Computed values

With DFT-PBEsol, we obtain for Ba$_2$ZrSnO$_6$ (P4/mmm, No. 123) a cell volume per atom of 14 Å^3/atom.
Calculations on ordered Si$_{0.3}$Ge$_{0.7}$ (R3m, No. 160) (+2% biaxial strain in the (0001) plane, other dimensions held) with Tersoff (force field) (remark: without LO-TO splitting) yield a highest phonon wavenumber at q = 0 (without LO–TO splitting) of 463 cm⁻¹.
Calculations on K$_2$AuAgS$_2$ (C2/m, No. 12) with WC (remark: doubtful: it includes the strain energy of another functional's geometry) yield an E$_f$ of -0.7 eV per atom.
Calculations on Sr$_2$Li$_2$HfSe$_5$ (C2/m, No. 12) (-1% biaxial strain in the (001) plane) with DFT-HSE06 yield a cell volume per atom of 24 Å^3/atom.
With DFT-r2SCAN, we obtain for ordered Ba$_{0.5}$Sr$_{0.5}$MnSnSb (Amm2, No. 38) a D(E) averaged from about 0.4 eV below to about 0.4 eV above E$_F$ of 0.454 states/eV per atom, a spin polarisation near the Fermi level of -10.57 %, a max. Γ phonon freq. (computed cell) of 193.5 cm⁻¹, a max. atomic spin moment m$_s$ of 4.275 Bohr magnetons and a ΔH$_{mix}$ relative to BaMnSnSb (Cmcm) and SrMnSnSb (Cmcm) of 2.757 meV/atom.
Calculations on M'-LuTaO$_4$ (-1.2% biaxial strain in the (100) plane) with DFT-PBEsol yield an energy relative to the unstrained structure of 2.991 meV/atom and an average of the two in-plane principal stresses (tension taken as positive) of -3.477 GPa.
Calculations on Pd$_3$Ag$_3$Sn$_2$ (P$\bar{6}$m2, No. 187) with SevenNet-l3i5 (machine-learned potential) (remark: without LO-TO splitting) yield a highest phonon wavenumber at q = 0 (without LO–TO splitting) of 170 cm⁻¹.
With r2SCAN+D3(BJ)-ATM, we obtain for ordered K$_{0.5}$Na$_{0.5}$NbO$_3$ (R3m, No. 160) (remark: without LO-TO splitting) a highest phonon wavenumber at q = 0 (without LO–TO splitting) of 931 cm⁻¹.
Calculations on Zr$_2$Ge (I4/mcm, No. 140) with DFT-r2SCAN yield a D(E) averaged from about 0.2 eV below to about 0.2 eV above E$_F$ of 0.437 states/eV per atom.
With LMBJ, we obtain for LaGaSe$_2$ (Pmc2$_1$, No. 26) an electron band mass of 0.98 m0.
Calculations on wurtzite InP (P63mc) (+4.5% shear strain between [11-20] and [0001]) with DFT-PBEsol yield a calculated band gap E$_g$ of 0.6 eV. Measurements on InP (P63mc) find a band gap of 1.42 eV (nanostructure, 300 K, photoluminescence).
Calculations on BaCO3 (R32) (on the lattice of SrCO3) with HSE06+BSE yield a binding energy of the lowest Q = 0 exciton of 2.304 eV and a BSE refractive index at 589 nm of 1.782. When unstrained BaCO3 (aragonite type, Pnma) is measured, the refractive index is 1.62 (average over the principal directions).